{"formula": "SnSi3CGe3", "sg": "Pmm2", "case": "-2.4% biaxial strain in the (001) plane", "xc": "r2SCAN", "unit-cell parameter a [Å]": 3.668, "lattice parameter b [Å]": 7.525, "c [Å]": 5.440, "density ρ [g/cm³]": 4.787, "average nearest-neighbor distance [Å]": 2.195, "shortest Sn–neighbor distance in the first coordination shell [Å]": 2.517}
{"formula": "BN", "case": "two-dimensional crystal", "xc": "PBE", "calculated minimum vertical band gap [eV]": 4.681}
{"formula": "Sr₂FeBiO₆", "sg": "P4/mmm", "xc": "SevenNet-l3i5 (machine-learned potential)", "elastic stiffness coefficient c44 [GPa]": 58.76, "Poisson's ratio (Voigt–Reuss–Hill average)": 0.260, "polycrystalline longitudinal sound velocity [km s⁻¹]": 5.852, "transverse sound velocity v_t of the polycrystalline aggregate [km s⁻¹]": 3.334, "elastic Debye temperature θ_D [K]": 457.2}
{"formula": "ReSTe", "sg": "P3̄m1", "xc": "PBE+D3(BJ)", "atomic volume [Å^3/atom]": 20, "measured": "ReSTe (F-43m): volume = 21.11 Å³/atom (296 K, diffraction)"}